DFT results

According to r2SCAN+rVV10, double perovskite CaBa2TeO6 has a formation enthalpy of -2.71 eV/atom. According to DFT (PBEsol), Pt5TlAs [P4/mmm] has a volume of 16.5 A^3/atom. According to DFT (r2SCAN), the hexagonal Ni6TaZr(0001) surface [#187] (spin polarization neglected) has a surface energy of 2.24 J m⁻². According to r2SCAN+rVV10, rhombohedral MoBa3O6 [#148] has a ρ of 5.51 g cm⁻³, an energy above the convex hull of competing phases of 78 meV per atom and a cohesion energy of 5.76 eV/atom. According to r2SCAN+rVV10, orthorhombic AlLaS3 [#62] has a compression modulus of 90 GPa. At the rev-vdW-DF2 level, rutile SnO2 shows a volume of 12.4 A^3/atom. When SnO2 (P42/mnm) is measured, the volume is 11.91 Å³/atom (diffraction). At the DFT (r2SCAN) level, monoclinic Ag3Pd6Ge [#12] shows a net magnetization of 0.00 μ_B/atom. At the DFT (r2SCAN) level, the orthorhombic RuHf8Te6(001) surface [#59] shows a vacuum work function of 3.64 eV.